Computed values

Task: estimate the SCAN result for TiVO4 (space group Pnc2).
Answer: electronic DOS in a window of about ±0.4 eV centered on the Fermi energy 0.210 states/eV per atom, spin polarisation near the Fermi level 99.48 % and maximum spin magnetic moment on a single atom 1.014 μB

Task: estimate the r²SCAN result for Mg5In (space group P-62m) (remark: doubtful).
Answer: electronic DOS in a window of about ±0.4 eV centered on the Fermi energy 0.362 states/eV per atom

Q: What does GGA-PBEsol give for the C_Si^0 defect (next to 4 Ge) in Si2Ge5C (space group P3m1, no. 156) (periodic cell with 32 atoms)?
A: The electronic DOS in a window of about ±0.4 eV centered on the Fermi energy is 0.128 states/eV per atom.

Q: What does GGA-PBEsol give for VRuCN (space group P3m1, no. 156)?
A: The electronic DOS in a window of about ±0.4 eV centered on the Fermi energy is 0.541 states/eV per atom.

Q: What does GGA-PBEsol give for a neutral Si-on-Pt antisite in Pt2Si (space group I4/mmm) (24-atom cell)?
A: The electronic DOS in a window of about ±0.4 eV centered on the Fermi energy is 0.364 states/eV per atom.

Task: estimate the r²SCAN result for C15 V2Zr.
Answer: electronic DOS in a window of about ±0.4 eV centered on the Fermi energy 1.804 states/eV per atom

Task: estimate the GGA-PBEsol result for a neutral La-on-Fe antisite in LaFe4P12 (space group Im-3) (34-atom cell).
Answer: electronic DOS in a window of about ±0.4 eV centered on the Fermi energy 0.152 states/eV per atom

Task: estimate the GGA-PBE result for the V_Zr^0 defect in hafnium zirconium nitride HfZrN2 (space group I41/amd, no. 141) (periodic cell with 32 atoms).
Answer: electronic DOS in a window of about ±0.4 eV centered on the Fermi energy 0.268 states/eV per atom

Q: What does GGA-PBEsol give for the V_Se^0 defect (next to 1 Hf and 2 Zr) in a sheet of hafnium zirconium tantalum selenide HfZrTaSe6 (periodic cell with 27 atoms)?
A: The electronic DOS in a window of about ±0.4 eV centered on the Fermi energy is 0.396 states/eV per atom.

Q: What does GGA-PBEsol give for Al2Cu intermetallic (space group P-3m1, no. 164)?
A: The electronic DOS in a window of about ±0.4 eV centered on the Fermi energy is 0.255 states/eV per atom.

Q: What does GGA-PBEsol give for GaAl intermetallic (space group Pm, no. 6)?
A: The electronic DOS in a window of about ±0.4 eV centered on the Fermi energy is 0.366 states/eV per atom.

Q: What does GGA-PBEsol give for V substituting for Mo (site 1 of 2) in MoN (space group P63/mmc) (1 in 16)?
A: The electronic DOS in a window of about ±0.4 eV centered on the Fermi energy is 0.408 states/eV per atom.

Q: What does GGA-PBEsol give for Pd4Se3S5 (space group R3, no. 146)?
A: The electronic DOS in a window of about ±0.4 eV centered on the Fermi energy is 0.549 states/eV per atom.

Task: estimate the rev-vdW-DF2 result for the W_Nb defect in body-centered cubic niobium metal (sublattice concentration 1/32).
Answer: electronic DOS in a window of about ±0.4 eV centered on the Fermi energy 1.377 states/eV per atom

Task: estimate the r²SCAN result for the copper chromium iron sulfide CuCr4FeS8 (space group F-43m, no. 216) (remark: not the ground state).
Answer: electronic DOS in a window of about ±0.4 eV centered on the Fermi energy 0.420 states/eV per atom, spin polarisation near the Fermi level 5.05 % and maximum spin magnetic moment on a single atom 3.390 μB
Measurements on it find an ordered moment of 3.06 μB (powder, for Fe, neutron diffraction).

Task: estimate the r²SCAN result for the V_Al^0 defect in AlMoB MAB phase (periodic cell with 30 atoms).
Answer: electronic DOS in a window of about ±0.4 eV centered on the Fermi energy 0.235 states/eV per atom